[LDA] ordered InP0.125As0.875 (space group No. 8), Se incorporated on the As sublattice (SeAs) (site 4 of 7), 1/21 substitution (remark: doubtful: it includes the strain energy of another functional's geometry): energy of substitution = -0.1 eV
[PBEsol] Ru4Ir4Ni(100) surface (space group No. 139), slab thickness = 8.0 Å: density of states N(E) averaged over approximately EF ± 0.2 eV = 1.322 states/eV per atom
[HSE06] fergusonite gadolinium niobate, Cu incorporated on the Nb sublattice (CuNb), 1/4 substitution: calculated width of the largest electronic gap close to EF = 2.428 eV, calculated HOMO-LUMO energy gap ΔEHL = 1.694 eV, net μ_spin per cell = 26 μ_B, highest spin magnetic moment among all atomic sites = 6.937 μ_B [lab value: GdNbO4 (C2/c): optical gap 4.93 eV (from a fit that allows for excitons, at an unstated temperature, by diffuse reflectance, on a powder)]
[rev-vdW-DF2] LaY4Al5(101) surface (space group No. 123), slab thickness = 10.6 Å: density of states N(E) averaged over approximately EF ± 0.2 eV = 0.781 states/eV per atom
[r2SCAN+rVV10] FeCo4Ga3 (space group No. 123) (remark: doubtful): spin polarization near the Fermi level = 22.59 %
[BEEF-vdW] V3Mo8(100) surface (space group No. 12), slab thickness = 9.4 Å (remark: doubtful: it includes the strain energy of another functional's geometry): E_surf = 3.1 J m⁻²
[HSE06] AuCuSn2 (space group No. 1): density of states N(E) averaged over approximately EF ± 0.4 eV = 0.324 states/eV per atom
[PBEsol] Ti5V3C2N2 (space group Cm), (010) surface, 3.4 Å film: electron work function = 3.6 eV
[SevenNet-0 (machine-learned potential)] Ti3InO (space group Cmcm): V/N = 15 Å³ per atom
[r2SCAN+rVV10] ScBi3Sb2Te9 (space group No. 156), Sn incorporated on the Bi sublattice (SnBi) (site 3 of 3), 1/9 substitution: energy of substitution = 0.1 eV
[HSE06] Ba5Ca(110) surface (space group No. 123), slab thickness = 10.3 Å: density of states N(E) averaged over approximately EF ± 0.2 eV = 1.127 states/eV per atom
[SevenNet-l3i5 (machine-learned potential)] ZrPtNi3Pd (space group No. 160): formation enthalpy = -0.4 eV atom⁻¹
[r2SCAN] Fe5C2 (space group No. 15): magnetic moment = 1.6 μ_B/atom
[r2SCAN] Rb3O4F(100) surface (space group No. 139), slab thickness = 10.1 Å: electron work function = 3.8 eV
[r2SCAN+D3(BJ)-ATM] Ag2Se (space group Pnma), (010) surface, 4.8 Å film: calculated minimum direct energy gap = 2.240 eV [lab value: bulk Ag2Se (P212121): band gap 0.07 eV (approximate)]
[PBEsol] ScAgGa (space group No. 157), Cu incorporated on the Ag sublattice (CuAg) (next to 3 Ga and 6 Sc), 1/9 substitution: density of states N(E) averaged over approximately EF ± 0.4 eV = 0.476 states/eV per atom
[HSE06] Mg2Cd2S3Se(010) surface (space group No. 8), slab thickness = 6.2 Å: calculated energy band gap = 3.3 eV
[HSE06] Ta4AlS8 (space group I-4m2), neutral S vacancy (3-fold site), 26-atom cell, from the pure elements (remark: doubtful: it includes the strain energy of another functional's geometry): E_f = 3.6 eV
[HSE06] HfPd2Si2(100) surface (space group No. 139), slab thickness = 3.9 Å: density of states N(E) averaged over approximately EF ± 0.2 eV = 0.244 states/eV per atom
[PBEsol] TiPtAu(100) surface (space group No. 129), slab thickness = 10.1 Å: electron work function = 4.4 eV
[HSE06] Rb3PoH (space group No. 166), Se incorporated on the Po sublattice (SePo), 1/7 substitution: calculated width of the largest electronic gap close to EF = 2.840 eV, calculated HOMO-LUMO energy gap ΔEHL = 2.840 eV
[r2SCAN+D3(BJ)] As2SSe2 (space group R-3m), sheet, 3 layers: ionisation energy = 5.3 eV
[DD-r2SCANH] MgAl2Se4 (space group I-4): calculated width of the largest electronic gap close to EF = 4.488 eV, calculated HOMO-LUMO energy gap ΔEHL = 4.488 eV
[PET-OMat-S (machine-learned potential)] MoCo2Al (space group No. 225), neutral Co-on-Mo antisite (CoMo), 32-site supercell, all Δμ = 0 relative to the elemental phases: E_f = -0.1 eV
[AM05] Mg2Pd3Sn3 (space group No. 193), Pb incorporated on the Mg sublattice (PbMg), 1/8 substitution (remark: doubtful: it includes the strain energy of another functional's geometry): energy of substitution = 1.4 eV
[r2SCAN] Hg2Zn5S6Te (space group No. 160), Br incorporated on the S sublattice (BrS) (site 2 of 6), 1/18 substitution: energy of substitution = 0.4 eV
[LDA] GaAl5P6 (space group P31m), neutral Ga-on-Al antisite (site 1 of 2), 36-atom cell: calculated width of the largest electronic gap close to EF = 1.574 eV, calculated HOMO-LUMO energy gap ΔEHL = 1.574 eV
[rev-vdW-DF2] K3LaBr6 (space group No. 148) (remark: doubtful: it includes the strain energy of another functional's geometry): formation enthalpy = -2.1 eV atom⁻¹
[HSE06] Y2Pd4CuGa3 (space group C222): density of states N(E) averaged over approximately EF ± 0.4 eV = 0.400 states/eV per atom
[BEEF-vdW] MoNiAu2 (space group No. 99): density of states N(E) averaged over approximately EF ± 0.4 eV = 0.704 states/eV per atom
[LDA] YNi3Zn2 (space group Cmmm), neutral Y interstitial, 36-atom cell: density of states N(E) averaged over approximately EF ± 0.4 eV = 0.659 states/eV per atom
[PBEsol] HfMnIrRh(110) surface (space group No. 216), slab thickness = 6.6 Å (remark: doubtful): spin polarization near the Fermi level = 26.09 %